First-principles data

Crystal  Space group  System  Functional  Remark  Computed direct band gap [eV]  experimental value
MgSSeSn  R3m  on the lattice of MgPbSSe  DFT-HSE06  -  1.212  -
GeSc2SeTe3  Imm2  +0.75% uniaxial strain along [001]  DFT-PBEsol  doubtful: the gap is so narrow that the bands may be crossed or inverted  0.181  -
Ba3O9Ti2Zr  Pmm2  at 4 GPa  GLLB-SC  -  4.521  -
Cl6Cs4Zn  Im-3m  +3% uniaxial strain along [001]  DFT-PBE  -  4.096  -
2H-CuGaO2  P63/mmc  +2% biaxial strain in the (0001) plane  r2SCAN+D3(BJ)  -  2.140  unstrained CuGaO2 (Pna21): band gap 1.47 eV (powder, diffuse reflectance absorption edge)
Hf3O8Ti  P-4m2  on the lattice of Hf3ZrO8  DFT-HSE06  -  3.753  -
quartz-type GeO2  -  -1.2% biaxial strain in the (0001) plane  r2SCAN+D3(BJ)  -  3.950  unstrained GeO2 (hexagonal, quartz type, P3121): band gap 6.6 eV
GaS  P-6m2  on the lattice of GaSe  PBE+D3  -  0.714  unstrained GaS (P63/mmc): smallest direct gap 2.83 eV (single crystal, 298 K, E0 reflection peak at zone centre, possibly excitonic, same for both polarizations)
Mg3O4Zn  Pm-3m  +1.2% shear strain between [001] and [110]  GW (G₀W₀@PBE)  -  5.112  -
zinc-blende AlSb  -  -  HSE03  -  1.854  smallest direct gap 2.3 eV (zincblende, 295 K, critical point E0, electroreflectance)
Ti3S5Se  -  sheet, on the lattice of Hf3S5Se  DFT-PBEsol  -  0.374  -
GaInO4Zn  R3m  -  DFT-PBE  -  1.205  GaInO4Zn (R-3m): band gap 3.5 eV (single crystal)
chalcopyrite BeSiN2  I-42d  +2.4% uniaxial strain along [001], other dimensions held  PBE0@PBE  -  5.611  -
AlIn2P3  I-4m2  on the lattice of In2AlAs3  HSE06@PBE  -  1.348  -
AgBi2BrS3  P21/m  +2.4% uniaxial strain along [100]  DFT-HSE06  -  1.945  -
PbCaHfSnO6  F-43m  -  DFT-HSE06  -  4.862  -